Computed values

Measurements on MoSSe (P3m1) find an optical gap of 1.68 eV (film, 1 layer, photoluminescence). HSE06@PBE predicts that a sheet of MoSSe (P63mc) (3 layers) has a calculated band gap Eg of 0.74 eV.
DFT (PBEsol) gives the (010) surface of Cd3SSe2 (Imm2) (19.1 Å film) an average nearest-neighbor distance of 2.552 Å, a z_max − z_min of the slab's atomic positions of 17.39 Å and a minimum distance between any two atoms of 2.482 Å.
DFT (PBEsol) predicts that ordered Sc0.75Al0.125In0.125N (Pmm2) has a heat of formation of -1.66 eV/atom.
SCAN gives InGa3Al2Sb6 (P3m1) a calculated energy gap between occupied and unoccupied states of 0.000 eV.
DFT (r2SCAN) predicts that the (11-20) surface of AgCrS2 (R3m) (3.5 Å film) has a maximum spin magnetic moment on a single atom of 3.108 Bohr magnetons.
DFT (PBEsol) gives AgNiIn (1 0 0) (I4mm) (4.7 Å film) (remark: doubtful) a density of electronic states g(E) within roughly 0.2 eV on either side of the Fermi level of 0.768 states/eV per atom.
MACE-MPA-0 (machine-learned potential) predicts that HfZr2TaO8 (I-42m) (remark: doubtful: the cell and its end members may not have kept one structure) has a mixing energy relative to HfZr3O8 and HfTa3O8 in the I-42m structure of -62.64 meV atom⁻¹.
DFT (PBEsol) predicts that ordered Ge0.5Si0.5O2 (1 1 0) (C222_1) (15.0 Å film) has an average nearest-neighbor distance of 1.658 Å, a z_max − z_min of the slab's atomic positions of 13.81 Å and a minimum distance between any two atoms of 1.613 Å.
DFT (PBEsol) gives a (11-20)-oriented film of ordered Cd0.5Hg0.5S (about 8 Å thick, with Te for the outermost S) an average nearest-neighbor distance of 2.570 Å, a vertical distance between the top and bottom atoms of 7.431 Å and a shortest interatomic distance between a substituted site and the remainder of the film of 2.731 Å.
DFT (r2SCAN) gives WRuO4 (1 0 0) (P-42_1m) (9.5 Å film) (remark: doubtful: it includes the strain energy of another functional's geometry) a surface energy σ of 1.45 J/m^2.
DFT (PBEsol) gives AgPd3 (Pm-3m) a ρ_calc of 11.83 g/cm^3, an average nearest-neighbor distance of 2.768 Å, a lattice parameter a of 3.914 Å, an Ag–neighbour distance averaged over the 12 closest atoms of 2.768 Å and a Pd–neighbour distance averaged over the 12 closest atoms of 2.768 Å.
DFT (r2SCAN) predicts that a neutral Ga vacancy in zinc-blende GaP (F-43m) (32-atom cell, Ga-rich) has a formation energy of 4.80 eV.
DFT (r2SCAN) predicts that a manganese-for-ruthenium substitution in RuPd2NiGe2 (P-4m2) (1 in 4) has a density of electronic states g(E) within roughly 0.4 eV on either side of the Fermi level of 0.497 states/eV per atom, a DOS spin polarization near EF of -13.83 %, a cell spin magnetic moment of 4.649 Bohr magnetons and a maximum spin magnetic moment on a single atom of 3.564 Bohr magnetons.
DFT (PBE) predicts that VMo3 (0 1 0) (Cmmm) (4.4 Å film) has a work function φ of 4.21 eV.
DFT (PBEsol) gives YTlBr4 (0 1 0) (Cmmm) (10.5 Å film) a calculated band gap Eg of 3.07 eV.
r²SCAN+D3(BJ) gives the (010) surface of SnGeSiN4 (P21/m) (6.3 Å film) an electron affinity χ of 5.11 eV.
SCAN gives CaMgH4 (1 0 0) (P2_1/m) (11.5 Å film) an electron affinity χ of 3.08 eV.
DFT (r2SCAN) predicts that YSb2O4Br (P4/mmm) has an average volume per atom of 16.3 Å^3/atom.
DFT (r2SCAN) predicts that tetragonal LaVO4 (1 1 0) (I4_1/amd) (7.9 Å film) has an average nearest-neighbor distance of 1.836 Å, a z_max − z_min of the slab's atomic positions of 7.147 Å and a minimum distance between any two atoms of 1.695 Å.
Experimentally, bulk AlSb (zincblende, F-43m) has a band gap of 1.58 eV (300 K). HSE06@PBE gives wurtzite AlSb (11-20) (4.4 Å film) a calculated band gap Eg of 2.14 eV.
MACE-MPA-0 (machine-learned potential) predicts that Ga2S2Se (Cc) has an average volume per atom of 24.2 Å^3/atom.
DFT (r2SCAN) gives a tungsten-for-niobium substitution in Hf2Ti2NbN5 (R3m) (1 in 4) a density of electronic states g(E) within roughly 0.4 eV on either side of the Fermi level of 0.376 states/eV per atom.
DFT (PBEsol) gives a neutral Nb vacancy (site 1 of 2) in TiNb2TaC4 (P2/m) (32-atom cell) a density of electronic states g(E) within roughly 0.4 eV on either side of the Fermi level of 0.283 states/eV per atom.
PBE+D3(BJ) predicts that Bi4SSeTe4 (C2/m) has a mean layer spacing of 9.872 Å.